Q: What does GW (G0W0 from HSE06) give for monoclinic Cs₂KHTe₂O₈ [C2/m]?
A: The computed band gap is 6.69 eV.

Q: What does HSE06 give for cubic Rb₃NbTe₄ [I-43m]?
A: The computed band gap is 1.84 eV.

In the lab, Ca2CuO3 (Immm) at ambient pressure shows a band gap of 1.7 eV (electron spectroscopy).
Task: estimate the HSE06 result for orthorhombic Ca₂CuO₃ (dicalcium cuprate) [Immm] (pressurized to 5 GPa).
Answer: computed band gap 0.00 eV

Q: What does PBEsol give for tetragonal PtAu₄Li₄ [I4/mmm]?
A: The computed band gap is 0.00 eV.

Task: estimate the HLE17 result for tetragonal K₃CuS₂ [I4₁/amd].
Answer: computed band gap 3.21 eV

Q: What does optB88-vdW give for triclinic KSeO₄ [P-1] (remark: doubtful: it relaxed to a cell whose proportions differ from the given one's by over 8%)?
A: The computed band gap is 2.27 eV.

Task: estimate the BEEF-vdW result for Al6NP4As [P3m1].
Answer: computed band gap 0.33 eV

Task: estimate the MN12-SX result for cubic MnAl (manganese aluminum) [Pm-3m] (+2.4% biaxial strain parallel to (001)).
Answer: computed band gap 0.00 eV

Q: What does r2SCAN give for Ba4Sr3MgSn4 [Pm]?
A: The computed band gap is 0.33 eV.

Q: What does PBEsol give for Ag4Au5Zn [P2/m] (+0.5% uniaxial strain along [100])?
A: The computed band gap is 0.00 eV.

Q: What does vdW-DF-cx give for cubic RbVBr₆ [F-43m] (+1.5% strain applied along the [001] axis) (remark: doubtful: the gap is so narrow that the bands may be crossed or inverted)?
A: The computed band gap is 0.10 eV.

Q: What does MN15 give for Rb4CuAu3O8 [Cm] (at 2 GPa)?
A: The computed band gap is 4.47 eV.

Q: What does SCAN+rVV10 give for trigonal V₂IrNi₂Si₄ [P3m1]?
A: The computed band gap is 0.00 eV.

Q: What does HSE06 give for tetragonal Ga₄AlP₅ [I-4m2]?
A: The computed band gap is 2.27 eV.

Task: estimate the LAK result for monoclinic LiO₈ [Cm].
Answer: computed band gap 0.00 eV

Q: What does GW (G0W0 from HSE06) give for tetragonal LaYSc₂O₆ [P4/mmm]?
A: The computed band gap is 4.14 eV.